Computed values

compound	symmetry	system	functional	remark	result	lab value
gallium sulfide Ga₂S₃	#36	-	PET-OMAD-S+D3(BJ) (machine-learned potential)	-	volume 18.9 Å³/atom	Ga2S3 (Cc): volume 21.34 Å³/atom (294 K, diffraction)
magnesium scandium gold silicide MgScAu₂Si₂	#187	neutral vacant silicon site (Vac_Si), supercell size: 24 atoms, reference: pure elements	N12	-	E_f 2.15 eV	-
LiInI4O12	P-1	sheet, 2 layers	HSE06+D3	-	average nearest-neighbor distance 1.829 angstrom; thickness between the outermost atoms 15.55 angstrom; average layer-to-layer distance 8.562 angstrom	-
beryllium copper sulfide Be₃CuS₄	#215	-	HSE06	-	theoretical energy gap 0.00 eV	-
intermetallic Mg₃La₃PdIn₂	#189	-	PBEsol	-	min. optical phonon freq. at Γ (imag. as negative) 69.81 1/cm	-
CaTiIr2Ge	I-4m2	(100) surface, 6.0 Å film	PBEsol	-	surface energy σ 1.50 J m⁻²	-
rock-salt GaP	-	(001) surface, 5.1 Å slab	r²SCAN	-	average nearest-neighbor distance 2.435 angstrom; slab thickness between the outermost nuclei 2.869 angstrom; smallest interatomic separation 2.435 angstrom	-
UGeTe	#139	-	HISS	-	net magnetic moment μ 0.67 Bohr magnetons per atom	-
La2Au3ZnGa4	P-4m2	neutral La-on-Ga antisite (site 3 of 3), 30-atom cell, from the pure elements	r²SCAN	-	E_f 1.80 eV	-
Ga₃NPAs	#44	(100) surface, 7.4 Å slab	LDA	-	workfunction 5.00 eV	-
InAl₄P₂As₃	#8	(010) surface, 4.0 Å slab	HISS	-	electron affinity 3.47 eV	-
WMo	-	(111) film, about 7 Å thick	HSE06	-	density of electronic states g(E) within roughly 0.2 eV on either side of the Fermi level 0.652 states/eV per atom	-
intermetallic MnPt₆Ni₅	#10	(001) surface, 19.4 Å slab	PBEsol	-	density of electronic states g(E) within roughly 0.2 eV on either side of the Fermi level 1.553 states/eV per atom; spin polarisation near the Fermi level -17.97 %; highest spin moment of any atom 3.333 Bohr magnetons	-
sodium actinium lead sulfide NaAcPb₂S₄	#139	(100) surface, 8.9 Å slab	r²SCAN	-	surface energy σ 0.40 J m⁻²	-
IrSbAs	#14	(001) surface, 14.7 Å slab	HISS	-	workfunction 4.78 eV	-
intermetallic V₁₂MoW	#2	-	r²SCAN	-	density of electronic states g(E) within roughly 0.4 eV on either side of the Fermi level 1.381 states/eV per atom; ΔH_mix relative to V₆Mo (C2/m) and V₆W (C2/m) 0.247 meV per atom	-
intermetallic LaPd₄In₂	#139	(101) surface, 8.7 Å slab	HSE06	-	density of electronic states g(E) within roughly 0.2 eV on either side of the Fermi level 0.343 states/eV per atom	-
yttrium platinum silicide Y₃Pt₂Si₃	#63	arsenic-on-silicon substitution (As_Si) (9-fold site), substitution level 1/18	PBEsol	-	substitution energy -0.53 eV	-
Y2ScAlN4	I-4	neutral Sc-on-Y antisite (site 1 of 2), 40-atom cell	r²SCAN	-	average outward movement of the atoms coordinating the defect site -0.132 angstrom; maximum atomic displacement in the host lattice 0.139 angstrom	-
scandium chromium telluride ScCr₂Te₄	#12	(110) surface, 11.3 Å slab	HSE06	doubtful: it includes the strain energy of another functional's geometry	surface energy σ 0.49 J m⁻²	-
intermetallic ScTi₂Pt₉	#123	-	LAK	-	density of electronic states g(E) within roughly 0.4 eV on either side of the Fermi level 0.373 states/eV per atom	-
Ba₄Sr₄Cu₃AgSb₄	#215	-	revPBE0	-	strong-absorption onset (α = 10 μm⁻¹) 1.531 eV; power reflection coefficient at 589 nm 77.13 %; refractive index n (λ = 589 nm) 1.489; imaginary part of the refractive index at 589 nm 4.455; refractive index n (λ = 193 nm) 1.303; imaginary part of the refractive index at 193 nm 2.006	-
Fe3Co2Ni	P3m1	(11-20) surface, 7.3 Å film	r²SCAN	not the ground state	density of electronic states g(E) within roughly 0.2 eV on either side of the Fermi level 0.692 states/eV per atom; spin polarisation near the Fermi level -59.37 %; highest spin moment of any atom 3.222 Bohr magnetons	-
Hg2As3Br	C2/c	(100) surface, 8.0 Å film	PBEsol	-	surface energy σ 0.32 J m⁻²	-
SnHgSe2	R3m	neutral Sn-on-Hg antisite, 28-atom cell, from the pure elements	rVV10	-	E_f -1.40 eV	-
intermetallic VIr₈	#139	-	HSEsol	-	theoretical energy gap 0.00 eV	-
intermetallic Pd₂Ni	#12	silver-on-palladium substitution (Ag_Pd) (12-fold site), substitution level 1/24	MACE-MPA-0 (machine-learned potential)	-	substitution energy 0.20 eV	-
Zn2OSe	I-42d	(110) surface, 5.4 Å film	PBEsol+D3(BJ)	-	electron affinity 4.19 eV	-
Ta₂WGe₃Si₃	#5	(001) surface, 13.2 Å slab	optB88-vdW	-	density of electronic states g(E) within roughly 0.2 eV on either side of the Fermi level 0.529 states/eV per atom	-
intermetallic SrRh₂Sn₂	#129	-	optPBE-vdW	doubtful: it includes the strain energy of another functional's geometry	formation energy per atom -0.62 eV atom⁻¹	-
inverse Heusler Mn₂FeAl	#216	-	MACE-MPA-0 (machine-learned potential)	without LO-TO splitting	top zone-centre optical mode 304 1/cm	-
K2PuCl6	C2/m	(001) surface, 12.0 Å film	HISS	doubtful: it includes the strain energy of another functional's geometry	surface energy σ 0.08 J m⁻²	-